hybrid DFT (HSE06) gives Mo4V6Ti3Hf (Cm) a volume of 15 Å³ per atom.
DFT (r2SCAN) predicts that TaHfGe (I4/mmm) has a volume of 18 Å³ per atom.
PET-OMAD-S+D3(BJ) (machine-learned potential) predicts that CuC2NH2Br (P-1) has a volume of 13 Å³ per atom. As measured, it has a volume of 13.89 Å³/atom (120 K, diffraction).
DFT (PBEsol) predicts that Li7KO4 (P-43m) has a volume of 10 Å³ per atom.
hybrid DFT (HSE06) predicts that Mg2CaS3 (Immm) has a volume of 19 Å³ per atom.
DFT (r2SCAN) predicts that Nb11Ta (Immm) has a volume of 18 Å³ per atom.
DFT (PBEsol) predicts that B2 TaRu (Pm-3m) has a volume of 15 Å³ per atom. When TaRu (Pm-3m) is measured, the volume is 16.19 Å³/atom (diffraction).
PET-OMAD-S (machine-learned potential) predicts that Pd2Ti4SiGe3 (Amm2) has a volume of 15 Å³ per atom.
N12 gives Zn3CoTe4O12 (P-1) a volume of 12 Å³ per atom.
r2SCAN+SOC gives PtPd3Nb4Ge4 (Pm) a volume of 16 Å³ per atom.
DFT (PBEsol) predicts that Ag4Cu (Cmcm) has a volume of 16 Å³ per atom.
PET-OMAD-S (machine-learned potential) gives Ga5AlAgSr (P4mm) a volume of 20 Å³ per atom.